DFT results

ScGe2Sb3Te8 [Cm], sheet, 2 layers / rVV10 / cleavage energy 0.5 J/m²
ordered Hf0.5Zr0.5WAg [#74] / HSE06 hybrid DFT (remark: doubtful: it includes the strain energy of another functional's geometry) / formation energy 0.0 eV per atom
Fe2AlB2 [#127] / DFT (PBEsol) / density of states within about 0.4 eV of the Fermi level 0.456 states/eV per atom / spin polarisation near the Fermi level -20.98 % / largest spin moment on one atom 1.265 μB [expt.: Fe2AlB2 (Cmmm): ordered moment = 1.19 μB (powder, for Fe, 2 K, saturation magnetization per Fe atom)]
AgCrP2S6 [P2/c] / PBEsol+DMFT (remark: not the ground state) / largest lasting moment of a d shell in the paramagnet 3.141 μB / largest instantaneous moment of a d shell 3.349 μB
MgCd2Hg2S5 [I-4m2] / PET-OMat-S (machine-learned potential) / lowest optical phonon at the zone centre (negative if imaginary) 26.53 cm⁻¹
WP4 [#15] / DFT (PBEsol) / volume 16 Å³ per atom
HfTa2Mn3 [P4/mmm], (110) surface, 4.3 Å film / DFT (PBEsol) / calculated band gap 0.0 eV
Hf3Zr3Zn2O2 [Cm] / DFT (PBEsol) / bulk modulus 152 GPa
BaIr2In5 [#71] / PET-MAD-S 1.6 (machine-learned potential) / lowest optical phonon at the zone centre (negative if imaginary) 36.12 cm⁻¹
TaVCo [#46] / SOGGA11 / calculated band gap 0.0 eV
La2Sb(100) surface [#139], 4.6 Å slab / DFT (PBEsol) / work function 2.8 eV
Pt2NiAg, (11-20) film, about 8 Å thick, with Cu for the outermost Ag / r2SCAN meta-GGA / density of states within about 0.2 eV of the Fermi level 0.713 states/eV per atom / spin polarisation near the Fermi level -49.63 % / largest spin moment on one atom 1.100 μB
Y4BiAs2Se [#10], neutral vacancy on the As sublattice (V_As) (site 2 of 2), vs. pure elements, 32 atoms/cell / DFT-LDA (remark: doubtful: it includes the strain energy of another functional's geometry) / formation energy 4.3 eV
Sc5Ni2Sn [#69], Co dopant on a Ni site (Co_Ni), 1/8 substitution / r2SCAN meta-GGA / lattice constant a 10.25 Å / lattice constant b 10.06 Å / lattice constant c 12.43 Å / mean distance from the doped site to its 9 nearest neighbours 2.683 Å / change in volume per atom -0.025 %
GaAl5 [#164], neutral Ga-on-Al antisite defect (Ga_Al) (site 1 of 3), 24-site supercell, μ_Ga at the Ga-rich limit / DFT (PBEsol) / formation energy 0.1 eV
Na2AgCl3 [I4/mmm], (001) surface, 8.3 Å film / LAK / calculated smallest direct gap 4.140 eV
calcium wolframate [#15], neutral interstitial W (W_i), vs. pure elements, 24 atoms/cell / DFT-LDA (remark: doubtful: it includes the strain energy of another functional's geometry) / formation energy 3.5 eV
La5Nb2O12 [#12] / r2SCAN meta-GGA / lattice constant a 12.97 Å / lattice constant b 6.093 Å / lattice constant c 7.841 Å / density 6.021 g/cm³ / mean distance to the nearest neighbour 2.203 Å / β of the conventional cell 107.4 °
ordered In0.2Ga0.8P(11-20) surface [#160], 3.9 Å slab / DFT (PBEsol) / surface energy 0.6 J/m²
Sr2Zn3Ga4Si [#115], neutral vacancy on the Ga sublattice (V_Ga) (site 1 of 3), 30-atom host supercell / r2SCAN meta-GGA / density of states within about 0.4 eV of the Fermi level 0.308 states/eV per atom
Ta4Pb4SeS7 [Cm] / r2SCAN meta-GGA / formation energy -1.0 eV per atom
CrGeO4 [I41md] / LAK / net magnetic moment 0.3 μB per atom
ZrTa3Nb4 [#123] / HSE06 hybrid DFT / density of states within about 0.4 eV of the Fermi level 1.242 states/eV per atom
LiLa2ReO6(010) surface [#14], 11.3 Å slab / HSE06 hybrid DFT (remark: doubtful: differences from other cells or methods may come from unequal k-meshes, smearings or other settings) / largest spin moment on one atom 1.649 μB